Computed values

half-Heusler LaPtBi (F-43m) by r2SCAN meta-GGA → ρ$_{calc}$ 10.81 g/cm³, avg. NN distance r$_{NN}$ 3.003 angstrom, lattice parameter a 6.935 angstrom, La-site bond length averaged over the 4 nearest neighbours 3.003 angstrom [experiment: a = 6.867 Å]
In4N3P (P3m1) by r2SCAN meta-GGA → ρ$_{calc}$ 6.209 g/cm³, avg. NN distance r$_{NN}$ 2.209 angstrom, lattice parameter a 3.678 angstrom, c-axis length 12.15 angstrom, P-site bond length averaged over the 4 nearest neighbours 2.474 angstrom
MgLuAlO$_4$ (magnesium lutetium aluminum oxide) (No. 74) by HSE06 hybrid DFT → ρ$_{calc}$ 5.965 g/cm³, avg. NN distance r$_{NN}$ 1.984 angstrom, lattice parameter a 5.973 angstrom, lattice parameter b 6.292 angstrom, c-axis length 8.601 angstrom, Lu-site bond length averaged over the 6 nearest neighbours 2.174 angstrom
MoSSe (No. 31) by r2SCAN+rVV10 → ρ$_{calc}$ 5.784 g/cm³, avg. NN distance r$_{NN}$ 2.451 angstrom, lattice parameter a 3.225 angstrom, lattice parameter b 5.892 angstrom, c-axis length 12.51 angstrom, Mo-site bond length averaged over the 6 nearest neighbours 2.501 angstrom
RbCa$_2$BO$_3$Br$_2$ (No. 155) by r2SCAN meta-GGA → ρ$_{calc}$ 2.403 g/cm³, avg. NN distance r$_{NN}$ 2.118 angstrom, lattice parameter a 5.236 angstrom, c-axis length 33.55 angstrom, Ca-site bond length averaged over the 3 nearest neighbours 2.220 angstrom
CaNi$_4$SiP$_2$ (No. 123) by r2SCAN meta-GGA → ρ$_{calc}$ 5.678 g/cm³, avg. NN distance r$_{NN}$ 2.337 angstrom, lattice parameter a 3.843 angstrom, c-axis length 7.226 angstrom, Si-site bond length averaged over the 8 nearest neighbours 2.320 angstrom
La$_4$TeSe$_3$At$_4$ (No. 8) by r2SCAN+D3(BJ) → ρ$_{calc}$ 6.072 g/cm³, avg. NN distance r$_{NN}$ 3.134 angstrom, lattice parameter a 22.79 angstrom, lattice parameter b 4.938 angstrom, c-axis length 8.623 angstrom, cell angle beta (conventional cell) 97.17 °
ilmenite-type ZnSnO$_3$ (No. 148) by r2SCAN meta-GGA → ρ$_{calc}$ 6.763 g/cm³, avg. NN distance r$_{NN}$ 2.030 angstrom, lattice parameter a 5.299 angstrom, c-axis length 14.06 angstrom, Sn-site bond length averaged over the 6 nearest neighbours 2.078 angstrom [experiment: a = 5.284, c = 14.091 Å (ilmenite, powder X-ray diffraction)]
Mg$_4$Se$_7$O (No. 146) by r2SCAN meta-GGA → ρ$_{calc}$ 4.406 g/cm³, avg. NN distance r$_{NN}$ 2.268 angstrom, lattice parameter a 8.954 angstrom, c-axis length 10.85 angstrom, mean nearest-neighbour distance of O 1.956 angstrom, mean nearest-neighbour distance of Se 2.319 angstrom
cubic double perovskite Sr$_2$AlNbO$_6$ by HSE06 hybrid DFT → ρ$_{calc}$ 5.538 g/cm³, avg. NN distance r$_{NN}$ 2.086 angstrom, lattice parameter a 7.770 angstrom, Sr-site bond length averaged over the 12 nearest neighbours 2.747 angstrom [experiment: a = 7.779 Å (295 K, X-ray powder diffraction)]
Bi$_3$GaP$_4$ (bismuth gallium phosphide) (No. 6) by r2SCAN meta-GGA → ρ$_{calc}$ 5.834 g/cm³, avg. NN distance r$_{NN}$ 2.546 angstrom, lattice parameter a 6.163 angstrom, lattice parameter b 4.010 angstrom, c-axis length 9.492 angstrom, cell angle beta (conventional cell) 95.35 °
AuRhCu$_2$ intermetallic (No. 123) by r2SCAN meta-GGA → ρ$_{calc}$ 13.09 g/cm³, avg. NN distance r$_{NN}$ 2.607 angstrom, lattice parameter a 4.101 angstrom, c-axis length 3.220 angstrom, Rh-site bond length averaged over the 12 nearest neighbours 2.704 angstrom
Fe$_3$PdO (iron palladium oxide) (No. 221) by r2SCAN meta-GGA → ρ$_{calc}$ 8.170 g/cm³, avg. NN distance r$_{NN}$ 2.107 angstrom, lattice parameter a 3.892 angstrom, O-site bond length averaged over the 6 nearest neighbours 1.946 angstrom
ordered V$_3$Mo$_{0.5}$W$_{1.5}$ (No. 38) by r2SCAN meta-GGA → ρ$_{calc}$ 11.16 g/cm³, avg. NN distance r$_{NN}$ 2.632 angstrom, lattice parameter a 4.325 angstrom, lattice parameter b 4.333 angstrom, c-axis length 15.13 angstrom, mean radius of the first coordination shell around the vanadium site 2.775 angstrom
zinc-blende SrO by r2SCAN meta-GGA → ρ$_{calc}$ 3.925 g/cm³ [experiment: SrO (rock-salt, Fm-3m): density = 5.1 g/cm³]
Ti$_2$Cu$_3$ intermetallic (No. 12) by r2SCAN meta-GGA → ρ$_{calc}$ 6.970 g/cm³, avg. NN distance r$_{NN}$ 2.575 angstrom, lattice parameter a 8.858 angstrom, lattice parameter b 2.952 angstrom, c-axis length 6.480 angstrom, cell angle beta (conventional cell) 126.3 °